Calculated properties

DFT (r2SCAN) run on orthorhombic barium orthosilicate, +1.5% isotropic strain within the (010) plane finished: ΔE vs. the undeformed cell = 3.367 meV per atom, mean biaxial stress (tension positive) = 2.146 GPa
PET-OMAD-S (machine-learned potential) run on ZrTa2Nb2N5 in I4/mmm, tetragonal finished: formation energy per atom = -1.31 eV per atom
SevenNet-l3i5 (machine-learned potential) run on ordered SnSe0.5Te0.5 in R-3m, rhombohedral finished: V/N = 30.2 Å3/atom
rVV10 run on Sn3Cd3SeS2Te3 in Cm, monoclinic, lattice parameters set to Sn3Ge3SeS2Te3 values finished: density of states N(E) averaged over approximately E_F ± 0.4 eV = 0.141 states/eV per atom
DFT (PBEsol) run on zirconium monocarbide (ZrC) in F-43m, cubic, lattice parameters set to SnC values finished: average nearest-neighbor distance ⟨d_NN⟩ = 2.177 Å, mean Zr-site bond distance (CN = 4) = 2.177 Å
DFT (r2SCAN) run on ZrHf3Si8 in Amm2 finished: formation energy per atom = -0.58 eV per atom
DFT (r2SCAN) run on sodium metaphosphate (NaPO3) in R3m, rhombohedral finished: hole eff. mass (directional harmonic avg.) = 2.241 m_e
PET-OMat-S (machine-learned potential) run on SnZn2PSb in P4mm, tetragonal (remark: without LO-TO splitting) finished: highest optical phonon frequency at Γ = 200 cm^-1
DFT (PBEsol) run on Sr3HfTiO7 in I4mm, -2% biaxial strain in the (110) plane finished: average electron effective mass = 0.64 m_e
DFT (PBE) run on YAlN2 in P4/mmm, tetragonal finished: calculated lowest direct band-gap energy E_dir = 0.336 eV
r2SCAN+rVV10 run on Hf3IrSi4 in Pm (remark: doubtful: it includes the strain energy of another functional's geometry) finished: formation energy per atom = -0.65 eV per atom
MACE-MPA-0 (machine-learned potential) run on cesium hexafluoroniobate (CsNbF6) in R-3, rhombohedral (remark: doubtful) finished: V/N = 21.1 Å3/atom; vs measured: volume 18.22 Å³/atom (diffraction)
DFT-LDA run on RuWCN in Pmm2 finished: density of states N(E) averaged over approximately E_F ± 0.2 eV = 0.786 states/eV per atom, average band velocity magnitude at E_F = 3.029 10⁵ m/s, maximum local spin moment = 0.000 Bohr magnetons
DFT (r2SCAN) run on Bi4PO4I in C2/m, monoclinic finished: calculated lowest direct band-gap energy E_dir = 0.750 eV
DFT (PBEsol) run on ScNiO3 in P4mm, tetragonal, under 1.5 GPa finished: ΔV/V = -1.148 %
DFT-LDA run on TiNiGe in Pnma finished: V/N = 13.2 Å3/atom
SCAN run on rock-salt lead(II) telluride in Fm-3m, cubic finished: V/N = 34.1 Å3/atom; vs measured: volume 33.36 Å³/atom (120 K, diffraction)
DFT (r2SCAN) run on ordered Hf0.75Ti0.25O2 in P-4m2, tetragonal finished: lattice parameter a = 3.521 Å, lattice constant c = 10.33 Å, crystal density = 9.227 g/cm³, average nearest-neighbor distance ⟨d_NN⟩ = 2.013 Å
PBE+U run on Zn2Fe2Ir2O9 in P-3c1 finished: V/N = 10.8 Å3/atom
DFT-LDA run on MoSSe in P63mc, hexagonal, ε_[1-100] = -0.8%, uniaxial (remark: doubtful) finished: average electron effective mass = 0.50 m_e
DFT (r2SCAN) run on InBP2 in R3m finished: calculated bandgap = 0.21 eV
hybrid DFT (HSE06) run on ZrPtS2Se2, two-dimensional (2D) nanosheet, lattice parameters set to ZrSnS2Se2 values (remark: doubtful) finished: E_vac − E_VBM = 6.38 eV
DFT (PBE) run on α-gallium(III) oxide, -0.5% isotropic strain within the (11-20) plane finished: calculated lowest direct band-gap energy E_dir = 2.625 eV; vs measured: unstrained Ga2O3 (α (corundum), R-3c): smallest direct gap 5.3 eV
DFT (PBE) run on NbW2ReTe8 in Pmm2 (remark: doubtful) finished: hole eff. mass (directional harmonic avg.) = 1.534 m_e